Computed values

crystal & symmetry & case & theory & remark & result & experiment \\
\hline
MnCo2Ge & Fm-3m & Cr substituting for Co, 1 in 16 & PBEsol+DMFT & - & max. long-lived d moment (PM state) 3.378 Bohr magnetons; maximum short-time (τ = 0) d-shell moment 3.562 Bohr magnetons & - \\
MgIn6Sn2(10-10) surface & P-3m1 & slab thickness = 9.0 Å & r2SCAN & - & electron work function 4.0 eV & - \\
Hg3STe2 & Imm2 & (100) surface, 4.5 Å film & PBEsol & - & ionization potential 5.2 eV & - \\
Ag2HgGeTe4 & I-4 & Cd substitutional on Hg, 1 of 4 replaced & HSEsol & - & calculated largest eigenvalue gap in the neighborhood of the Fermi level 0.499 eV; calculated energy separation between the highest filled and lowest empty states 0.499 eV & - \\
2H-chromium disulfide & - & neutral Cr vacancy, Cr-rich case, periodic cell with 24 atoms & r2SCAN-L & doubtful: it includes the strain energy of another functional's geometry & energy of formation 4.9 eV & - \\
PdAuAg4 & C2/m & - & LDA & doubtful: it includes the strain energy of another functional's geometry & ΔE_f 0.0 eV/atom & - \\
Ag12GaSn3 & P4/mmm & - & OFR2 & - & density of states within about 0.4 eV of the Fermi energy 0.308 states/eV per atom & - \\
VPd7 & I4/mmm & (100) surface, 7.7 Å film & HSE06 & doubtful: it includes the strain energy of another functional's geometry & surface energy per unit area 1.6 J/m^2 & - \\
Cs2PbSbH & P21/m & (010) surface, 11.6 Å film & PBEsol+D3(BJ) & - & CBM depth below vacuum 2.2 eV & - \\
La5Ag2Sn & I4/mcm & neutral Sn vacancy, 32-atom cell, from the pure elements & r2SCAN+SOC & doubtful: it includes the strain energy of another functional's geometry & energy of formation 3.2 eV & - \\
Zr2IrCo3 & R-3m & neutral Co vacancy, 24-atom cell & PBEsol & - & average outward displacement of the defect's nearest neighbors 0.005 Å; maximum host-atom displacement 0.059 Å & - \\
EuC2 & I4/mmm & - & HISS & - & calculated band gap E_g 0.0 eV & - \\
ZrRuFeSn(110) surface & F-43m & slab thickness = 11.1 Å & PBEsol & - & electron work function 4.2 eV & - \\
GaAl2N3(010) surface & Cc & slab thickness = 9.4 Å & HSE06 & - & calculated direct band gap 3.727 eV & GaAl2N3 (alloy, P63mc): band gap = 4.87 eV (film, optical transmittance and reflectance) \\
LiInPb2O6 & R3 & Hg substitutional on In, 1 of 4 replaced & r2SCAN+rVV10 & - & substitution energy 5.2 eV & - \\
Zr2PtSi2Ge & - & film, in (100) orientation,, thickness: approx. 8 Å, indexing: ordered cell, substitution: Sn for outermost Ge & r2SCAN & - & calculated band gap E_g 0.0 eV & - \\
Sr2Cu4GeAs3 & C222 & Hf substitutional on Sr, 1 of 6 replaced & PBEsol & doubtful: it relaxed to a cell whose proportions differ from the given one's by over 8% & substitution energy 2.0 eV & - \\
trilead tetraoxide (Pb3O4) & Pbam & - & HSE06 & - & strong-absorption edge at α = 10 × 10⁴ cm⁻¹ 3.254 eV; reflectance at 589 nm 18.82 %; n(589 nm) 2.533; extinction coefficient at 589 nm 0.000; n(193 nm) 2.458; extinction coefficient at 193 nm 1.462 & Pb3O4 (P42/mbc): refractive index = 2.4 (pigment, visible light) \\
Na2LiRhCl6 & R3 & neutral Na vacancy (site 1 of 2), 30-atom cell & r2SCAN+D3(BJ)-ATM & - & net spin magnetic moment per cell 1 Bohr magnetons; highest spin moment of any atom 0.360 Bohr magnetons & - \\
CuAgSi4P6 & Cm & - & SevenNet-l3i5 (machine-learned potential) & - & cell volume per atom 19 Å^3/atom & - \\
InBiSe2(10-10) surface & R-3m & slab thickness = 3.7 Å & PBEsol & - & surface energy per unit area 0.5 J/m^2 & - \\
CdSbO3 & R3 & - & r2SCAN & - & density 6.929 g cm⁻³; average nearest-neighbor distance 2.083 Å; lattice parameter along the a axis 5.668 Å; length of lattice vector c 14.58 Å; average distance between Sb and its 6 nearest neighbours 2.150 Å & - \\
Si5C3 & I-42m & neutral Si vacancy (3-fold site), C-rich case, periodic cell with 40 atoms & r2SCAN+D3(BJ) & doubtful: a label or description may not fit the structure that was computed & energy of formation 2.7 eV & - \\
IrGe4 & P3121 & Lu substituting for Ir, 1 in 6 & r2SCAN & - & density of states within about 0.4 eV of the Fermi energy 0.278 states/eV per atom & - \\
MgZn3Se4 & P-43m & neutral Se vacancy, 32-atom cell, from the pure elements & HSE06 & doubtful: it includes the strain energy of another functional's geometry & energy of formation 3.9 eV & - \\
Al4N3P & P3m1 & - & r2SCAN & - & lattice parameter along the a axis 3.269 Å; length of lattice vector c 10.76 Å & - \\
VIr8Ni2 & P-1 & Cu substitutional on Ir (site 4 of 4), 1 of 24 replaced & PBEsol & - & substitution energy 0.6 eV & - \\
Cr3Si-type trimolybdenum silicide & - & Ir substitutional on Mo, 1 of 24 replaced & vdW-DF-cx & - & density of states within about 0.4 eV of the Fermi energy 0.529 states/eV per atom & - \\
manganese aluminium boride MAB phase & - & - & PBEsol+SOC & - & density of states within about 0.4 eV of the Fermi energy 0.603 states/eV per atom; highest spin moment of any atom 0.364 Bohr magnetons; maximum on-site orbital magnetic moment (absolute value) 0.001 Bohr magnetons & ordered moment = 0.71 μB (for Mn, 1.6 K, neutron powder diffraction) \\
kyanite (Al2SiO5) & P-1 & - & LDA+U & - & calculated largest eigenvalue gap in the neighborhood of the Fermi level 5.697 eV; calculated energy separation between the highest filled and lowest empty states 5.697 eV & band gap = 9.4 eV (kyanite, 300 K, normal-incidence specular reflectance) \\
BeZn3S4 & P-43m & - & PBEsol & - & cell volume per atom 18 Å^3/atom & - \\
Ta3Nb3W4Mo2 & I4/mmm & - & MACE-MPA-0 (machine-learned potential) & - & G_VRH 84.96 GPa; Hill Young's modulus E_H 231.2 GPa; highest Γ-point phonon frequency of the simulation cell 231.9 cm⁻¹; enthalpy of mixing ΔH_mix from the P4/mmm end members Ta3W2Mo and Nb3W2Mo 3.175 meV/atom; ν (Hill average) 0.361; v_L (polycrystal) 5.240 km/s & - \\